First-principles data

N2PtSr2 (space group I4/mmm) was studied in r2SCAN, where its V/N equals 19.1 Å³/atom. Fe5Hf (space group F-43m) was studied in r2SCAN, where its V/N equals 13.3 Å³/atom. Within PBE, Cs5GdS4 (space group P-4m2) is found to have a V/N of 46.1 Å³/atom. Within PBE, B2N3Nd3Ni2 (space group I4/mmm) is found to have a V/N of 13.5 Å³/atom. Within r²SCAN+U, CoK3O4 (space group Pnma) is found to have a V/N of 16.8 Å³/atom. Within r²SCAN+rVV10, Na2CdSe2 (space group P212121) is found to have a V/N of 25.8 Å³/atom. Sc2RhPt (space group Fm-3m) was studied in PBE, where its V/N equals 17.4 Å³/atom. GeK2O3 (space group Cmc21) was studied in r²SCAN+U, where its V/N equals 18.1 Å³/atom. F5Lu3SSe (space group R3m) was studied in r2SCAN, where its V/N equals 14.3 Å³/atom. In the lab, ILi (Fm-3m) shows a volume of 27.00 Å³/atom (diffraction). ILi (space group C2/c) was studied in PBE, where its V/N equals 39.3 Å³/atom. IrRh4 (space group P-3m1) was studied in r2SCAN, where its V/N equals 13.8 Å³/atom. Measurements on BaCO3 (Pnma) find a volume of 15.23 Å³/atom (diffraction). Within r²SCAN0, BaCO3 (space group R3m) is found to have a V/N of 14.9 Å³/atom. In experiments on Bi2Se3 (R-3m), the volume is 28.38 Å³/atom (diffraction). Within HSE06+D3, Bi2Se3 (space group C2/m) is found to have a V/N of 26.6 Å³/atom. ClLuS (space group P63mc) was studied in r²SCAN+rVV10, where its V/N equals 25.6 Å³/atom. Within PBE, BiK2Mg2Sb (space group P4mm) is found to have a V/N of 33.5 Å³/atom. Within r²SCAN+rVV10, PaO2F (space group P3m1) is found to have a V/N of 14.2 Å³/atom. Within r2SCAN, CCuKLaO5 (space group P4bm) is found to have a V/N of 13.0 Å³/atom. Within r2SCAN, BBa2C3N3 (space group Cm) is found to have a V/N of 19.9 Å³/atom. Experiment gives CoO2 (Cm) a volume of 10.12 Å³/atom (diffraction). Within r²SCAN+U, CoO2 (space group I-42d) is found to have a V/N of 19.1 Å³/atom. ScSe3Si (space group R-3) was studied in r²SCAN+rVV10, where its V/N equals 24.3 Å³/atom. Within r2SCAN, AlCa2O6Sb (space group R-3) is found to have a V/N of 11.1 Å³/atom. LaPtH5 (space group Pmc21) was studied in r2SCAN, where its V/N equals 10.5 Å³/atom. Within r²SCAN+rVV10, ordered HfI1.5Br0.5 (space group P21/m) is found to have a V/N of 29.9 Å³/atom. Hg2AuS2F (space group P21) was studied in r²SCAN+D4, where its V/N equals 21.6 Å³/atom. Within r2SCAN, Gd2Mg3Tl3 (space group Fmmm) is found to have a V/N of 25.1 Å³/atom. In the lab, LuO9P3 (Cc) shows a volume of 14.19 Å³/atom (293 K, diffraction). LuO9P3 (space group R32) was studied in r2SCAN, where its V/N equals 19.4 Å³/atom. Experimentally, MnS (F-43m) has a volume of 21.95 Å³/atom (diffraction). gamma-MnS was studied in r2SCAN, where its V/N equals 21.4 Å³/atom. In experiments on AsZr (P63/mmc), the volume is 20.16 Å³/atom (diffraction). Within PBE, AsZr (space group Cmcm) is found to have a V/N of 19.7 Å³/atom. Cl3Mg2MnN (space group P3m1) was studied in r2SCAN, where its V/N equals 18.6 Å³/atom. Within r²SCAN+rVV10, V2BrCl3 (space group Pmmn) is found to have a V/N of 22.0 Å³/atom. CdGd2Pd2 (space group P4/mbm) was studied in r2SCAN, where its V/N equals 22.4 Å³/atom. Within r2SCAN, Ba2HfO6Sn (space group Fm-3m) is found to have a V/N of 14.3 Å³/atom.